Ni7Ta (C2/m, #12) / DFT-r2SCAN / formation energy -0.13 eV/atom
MgHgSeTe (P-4m2, #115) / LAK (remark: doubtful: it includes the strain energy of another functional's geometry) / formation energy -0.59 eV/atom
SnFe2Zr (Fm-3m, #225) / MS-B86bl / formation energy -0.29 eV/atom
Sn2Ni2PdRh (P4mm, #99) / PET-OMat-S (machine-learned potential) / formation energy -0.28 eV/atom
SnNaF2Cl (P21/m, #11) / PET-MAD-S 1.6 (machine-learned potential) / formation energy -2.30 eV/atom
AgK2F3 (P-3m1, #164) / PET-MAD-S 1.6+D3(BJ) (machine-learned potential) / formation energy -2.36 eV/atom
Mn3NaO6 (C2/m, #12) / DFT-PBEsol / formation energy -1.83 eV/atom
Na3Ba3Sb2Bi (P-62m, #189) / PET-OMat-S (machine-learned potential) / formation energy -0.82 eV/atom
Al4CuCo2 (R-3m, #166) / DFT-r2SCAN / formation energy -0.36 eV/atom
Bi2K2RbFr3 (P3m1, #156) / DFT-HSE06 (remark: doubtful: it includes the strain energy of another functional's geometry) / formation energy -0.38 eV/atom
MoV3Ge8 (Immm, #71) / PET-OMat-S (machine-learned potential) / formation energy -0.12 eV/atom
GeHfO3 (R3m, #160) / MACE-MPA-0 (machine-learned potential) / formation energy -2.67 eV/atom
AlIn4P3SbAs (Cc, #9), 100% unlike-species pairs, P1 ordering / DFT-HSE06 / formation energy -0.34 eV/atom
RuTiCa4O8 (Cmmm, #65) / DFT-PBEsol / formation energy -2.70 eV/atom
NiRbCsCl5 (Imm2, #44) / DFT-r2SCAN / formation energy -1.54 eV/atom
TiSnO3 (I4/m, #87) / vdW-DF-C09 (remark: doubtful: it includes the strain energy of another functional's geometry) / formation energy -2.59 eV/atom
α-cadmium sulfate / MACE-MPA-0 (machine-learned potential) / formation energy -1.54 eV/atom; vs expt.: formation enthalpy = -933.2 kJ/mol (powder, standard thermochemical table)
Sc4PAsSb2 (P2/m) / r2SCAN-L (remark: doubtful: it includes the strain energy of another functional's geometry) / formation energy -1.29 eV/atom
Ni3Fe2Mn2 (R3m, #160) / PET-OMat-S (machine-learned potential) / formation energy 0.04 eV/atom
TaZr3Se8 (R-3m, #166) / TM (remark: doubtful: it includes the strain energy of another functional's geometry) / formation energy -1.22 eV/atom
WMoV4Ti2C4 (Cm, #8) / DFT-r2SCAN / formation energy -0.55 eV/atom
In3Ga2Sb2As3 (Cm) / DFT-PBEsol / formation energy -0.16 eV/atom
VMoFe (P4/nmm) / MACE-MPA-0 (machine-learned potential) / formation energy -0.08 eV/atom
YGaH6 (Fm-3m) / DFT-PBEsol / formation energy 0.04 eV/atom